Q: What does DFT (r2SCAN) give for the (110) face of niobium nitride (NbN) in I41md, tetragonal (17.5 Å slab)?
A: The EA is 2.47 eV.

Q: What does DFT (PBEsol) give for GeSi3 in Cmcm, orthorhombic?
A: The lattice parameter along the a axis is 7.758 Å, the unit cell dimension b is 10.96 Å and the lattice parameter c is 3.885 Å.

Task: estimate the DFT (PBEsol) result for a neutral Co vacancy in Co2NiSi6 in C2/m (36-atom cell).
Answer: density of states within about 0.4 eV of the Fermi energy 0.222 states/eV per atom

Q: What does DFT (r2SCAN) give for PdGa5 in I4/mcm, tetragonal (remark: doubtful)?
A: The density of states within about 0.4 eV of the Fermi energy is 0.212 states/eV per atom.

Task: estimate the MACE-MPA-0 (machine-learned potential) result for AlGaO3 in P63/mmc, hexagonal.
Answer: average volume per atom 10.1 Å³ per atom

Q: What does TPSS give for a rhombohedral germanium selenide(11-20) slab in R3m, rhombohedral (15.7 Å slab)?
A: The VBM depth below vacuum is 4.76 eV.
As measured, GeSe (orthorhombic layered, Pnma) has an ionisation energy of 5.48 eV (XPS).

Q: What does PET-OMat-S (machine-learned potential) give for the neutral Ta vacancy (V_Ta) in Ta4GeC3 in P-43m, cubic (64-atom simulation cell, with respect to the elemental phases)?
A: The E_form is 3.03 eV.

Q: What does DFT (PBE) give for Ga substituting for Si in B20 CoSi in P213 (1 in 16)?
A: The lattice parameter along the a axis is 4.443 Å, the average nearest-neighbor distance at the 13-coordinate dopant site is 2.582 Å and the relative variation of the volume per atom is 0.952 %.

Task: estimate the MACE-MPA-0 (machine-learned potential) result for a Li-for-Zn substitution (Li_Zn) (next to 6 Ge, 4 Ti and 2 Zn) in Zn3Ti2Ge3 in C2/m, monoclinic (site fraction 1/9).
Answer: energy of substitution -0.04 eV

Task: estimate the DFT (PBE) result for a CuAl3(10-10) slab in P-3m1, trigonal (7.2 Å slab).
Answer: density of states within about 0.2 eV of the Fermi energy 0.319 states/eV per atom

Task: estimate the GLLB-SC result for LiCuHBr in R3m, rhombohedral.
Answer: calculated bandgap 4.53 eV

Q: What does DFT (PBEsol) give for the (100) face of hafnium titanate (HfTiO4) in C2/m, monoclinic (5.0 Å slab)?
A: The specific surface energy is 1.11 J/m2.

Q: What does DFT (PBE) give for neutral In on the Al site (In_Al) (site 1 of 2) in InGaAl2O6 in R3, rhombohedral (calculated in a cell of 40 atoms)?
A: The mean outward displacement of first-shell atoms from the defect site is 0.162 Å and the maximum host-atom displacement is 0.211 Å.

Task: estimate the MACE-MPA-0 (machine-learned potential) result for Na3BiO4 in P2/c, monoclinic.
Answer: heat of formation -1.51 eV atom⁻¹
In the lab, it shows a formation enthalpy of -288 kcal/mol (298 K).

Q: What does DFT (LDA) give for IrSbS in Pmn21, orthorhombic?
A: The directional harmonic mean hole mass ⟨1/mh*⟩⁻¹ is 0.471 m₀, the shear modulus (VRH average) is 83.89 GPa, the VRH-averaged elastic modulus E is 213.9 GPa, the ν (Hill average) is 0.275 and the longitudinal wave velocity of the polycrystalline aggregate is 5.149 km/s.

Q: What does DFT (PBEsol) give for a cristobalite-like germanium diselenide(110) slab in I-42d, tetragonal (6.1 Å slab)?
A: The mean nearest-neighbor separation is 2.313 Å, the distance between the top and bottom atomic planes of the slab is 6.408 Å and the shortest nearest-neighbor distance is 2.226 Å.